Computed values

GeB<sub>3</sub> (Imma); r2SCAN; compression modulus: 152 GPa
Cd<sub>4</sub>In<sub>6</sub>Sb<sub>12</sub>Te (I-43m); r2SCAN; compression modulus: 37 GPa
Cs5 K1 O7 Ti2 (#7); r2SCAN; compression modulus: 33 GPa
Al7B18 (R-3m); r2SCAN; compression modulus: 187 GPa
zinc carbodiimide (R-3m); r2SCAN+rVV10; compression modulus: 129 GPa
V3Cr3Al2 (Ia-3d); r2SCAN; compression modulus: 100 GPa
Sc<sub>2</sub>GaAl intermetallic (Amm2); r2SCAN; compression modulus: 80 GPa
Ca<sub>2</sub>In intermetallic (Pnma); r2SCAN; compression modulus: 30 GPa
W2SeS3 (P-6m2); r2SCAN+D4; compression modulus: 56 GPa
B4CN2 (Imma); r2SCAN; compression modulus: 328 GPa
BiFeO3 (Cc); r2SCAN+U; compression modulus: 79 GPa [observed: BiFeO3 (R3c): bulk modulus = 100 GPa (powder, synchrotron XRD in a diamond anvil cell at room temperature)]
lutetium hafnium titanium oxide Lu<sub>4</sub>HfTi<sub>3</sub>O<sub>14</sub> (Cc); r2SCAN+U; compression modulus: 163 GPa
yttrium indium selenide YInSe<sub>3</sub> (R3m); r2SCAN+rVV10; compression modulus: 36 GPa
NbV<sub>2</sub> intermetallic (Fd-3m); PBEsol; compression modulus: 199 GPa
BaMg<sub>3</sub>AgIn intermetallic (P-6m2); r2SCAN; compression modulus: 38 GPa
In3S2 (C2/m); r2SCAN; compression modulus: 19 GPa